Calculated properties

1. ordered Mg0.75Cd0.25S [P-43m]: PBE0@PBE calculated minimum vertical band gap 4.455 eV
2. MoSeTe, 2D sheet: DFT (LDA) calculated minimum vertical band gap 1.450 eV
3. HfSnO4 [Cmmm], +1.6% equibiaxial strain in (010): DFT-PBEsol calculated minimum vertical band gap 2.002 eV
4. Ba2YPaO6 [Fm-3m]: DFT-PBEsol calculated minimum vertical band gap 3.587 eV
5. CdMgBr2I2 [Pmm2], +1.2% shear strain between [010] and [001]: HSE06@PBE calculated minimum vertical band gap 3.352 eV
6. InGa3Al2P2As4 [P1], +2% strain applied along the [100] axis: DFT (r2SCAN) calculated minimum vertical band gap 1.464 eV
7. Zn3S2Se [Imm2]: HSEsol calculated minimum vertical band gap 2.864 eV
8. InGa2BN4 [P3m1], on the lattice of InAl2BN4: DFT (r2SCAN) calculated minimum vertical band gap 1.400 eV
9. ordered GaSb0.5As0.5 [P-4m2], shear strain of +2.25% between the [100] and [001] directions: HSE06@PBE calculated minimum vertical band gap 0.813 eV; vs observed: unstrained GaSb0.5As0.5 (alloy, F-43m): band gap 0.81 eV
10. K2PdCl4 (potassium tetrachloropalladate(II)) [P4/mmm]: GW (G0W0 from PBE) calculated minimum vertical band gap 4.018 eV; vs observed: optical gap 1.83 eV (single crystal, 8 K, optical absorption)
11. ScCl3 (scandium chloride), 2D sheet: DFT-PBEsol calculated minimum vertical band gap 3.907 eV
12. PbBi2Se4, 2D sheet, in-plane uniaxial ε = +3%, ⊥ shortest lattice translation, other dimensions kept constant: HSE06@PBE calculated minimum vertical band gap 1.520 eV
13. perovskite barium stannate, starting from the Pm-3m structure: DFT-PBE calculated minimum vertical band gap 1.013 eV; vs observed: smallest direct gap 3.5 eV (cubic perovskite, approximate)
14. ordered GeSe0.75Te0.25 [Pm], -1.2% equibiaxial strain in (001): HSE06@PBE calculated minimum vertical band gap 1.134 eV
15. Na6SbAsO8 [P23]: DFT-PBEsol calculated minimum vertical band gap 2.610 eV
16. YLuSi2O7 [C2], at p = 3 GPa: hybrid DFT (HSE06) calculated minimum vertical band gap 6.675 eV